DFT results

GW (G₀W₀@PBE) run on half-Heusler YPtSb finished: calculated min. direct gap = 0.452 eV [observed: band gap 0.16 eV (high-temperature resistivity)]
DFT (PBEsol) run on NbP (I41md) (remark: without LO-TO splitting) finished: highest phonon wavenumber at q = 0 (without LO–TO splitting) = 390 cm^-1 [observed: highest zone-centre phonon 391 cm⁻¹ (single crystal, Raman at room temperature)]
GFN1-xTB (tight binding) run on InGaN2 (#160), [0001] axis strained uniaxially by +1% finished: volume = 15.0 A^3/atom
PET-MAD-S 1.6 (machine-learned potential) run on Ru4GeSn3 (R3) finished: volume = 16.6 A^3/atom
MACE-MPA-0+D3(BJ) (machine-learned potential) run on WMo3S8 (#25), (010) in-plane biaxial strain of +3%, no out-of-plane cell relaxation finished: strain-induced change in total energy = 32.91 meV atom⁻¹, mean in-plane normal stress in the tension-positive convention = 9.054 GPa
r2SCAN meta-GGA run on LaYAl2O6 (R32) finished: calculated band-gap energy = 5.31 eV
PET-OMat-S (machine-learned potential) run on InVCSn (P3m1) finished: formation energy per atom = 0.68 eV per atom
LDA (VWN) run on RuCoNi2Si8 (Cmmm) finished: calculated band-gap energy = 0.00 eV
DFT (PBEsol) run on BiSbS3, freestanding sheet finished: EA = 5.12 eV
PET-MAD-S 1.6 (machine-learned potential) run on BaBF4I (F-43m) (remark: without LO-TO splitting) finished: highest phonon wavenumber at q = 0 (without LO–TO splitting) = 1007 cm^-1
vdW-DF-cx run on VTi3Si2Ge2 (Pm), +1.2% biaxial strain in the (010) plane finished: electronic DOS in a window of about ±0.2 eV centered on the Fermi energy = 0.532 states/eV per atom, strain-induced change in total energy = 3.171 meV atom⁻¹, mean in-plane normal stress in the tension-positive convention = 2.717 GPa
DFT (PBE) run on CsK2ScV2O8 (#164), [11-20] axis strained uniaxially by -2% finished: strain-induced change in total energy = 2.398 meV atom⁻¹, uniaxial stress (+ tensile, − compressive) = -2.167 GPa